DFT results

| formula | symmetry | case | functional | remark | calculated energy gap [eV] | observed |
|---|---|---|---|---|---|---|
| Zr2HfS3Se3 | Cm | - | HSE06+D3(BJ) | - | 1.33 | - |
| MgTiIrPt | I-4m2 | (100) surface, 6.2 Å film | HSE06 | - | 0.00 | - |
| SrZn2InGa | Imm2 | - | HSE06 | - | 0.00 | - |
| LaCu2P2 | P4/nmm | (100) surface, 4.2 Å film | HSE06 | - | 0.00 | - |
| Ti2NbCN2 | I4/mmm | - | HSE12 | - | 0.00 | - |
| HfZrNbS6 (hafnium zirconium niobium sulfide) | P312 | freestanding sheet, layer number N = 1 | HSEsol | - | 0.00 | - |
| LaCoC (lanthanum cobalt carbide) | P2_1/c | - | HSE12s+SOC | doubtful | 0.27 | - |
| SrCsTeF | P4/nmm | - | PBEsol | - | 1.09 | - |
| NbPtGe (niobium platinum germanide) | P-6m2 | (11-20) surface, 12.9 Å thick film | HSE06 | - | 0.00 | bulk NbPtGe (Pnma): band gap = 0 eV (metallic, no gap) |
| Al4GaP2As3 (1 0 0) surface | I-4m2 | 5.9 Å thick film | HISS | - | 1.22 | - |
| intermetallic V11Pt (0 0 1) surface | Immm | 18.7 Å thick film | HSEsol | - | 0.00 | - |
| Ir4Sb3AsTe4 | P1 | - | r2SCAN0 | - | 2.07 | - |
| RhCo2Pt | I-4m2 | (100) surface, 3.7 Å film | HSE06 | - | 0.00 | - |
| NaReF6 (sodium rhenium fluoride) | Fm-3m | - | PBEsol | - | 0.00 | - |
| Hg4RbK3Cs4Te4 | P222 | - | r2SCAN | - | 2.13 | - |
| PbFe2SnO6 | Pmn21 | - | HSE06 | not the ground state; doubtful | 1.87 | - |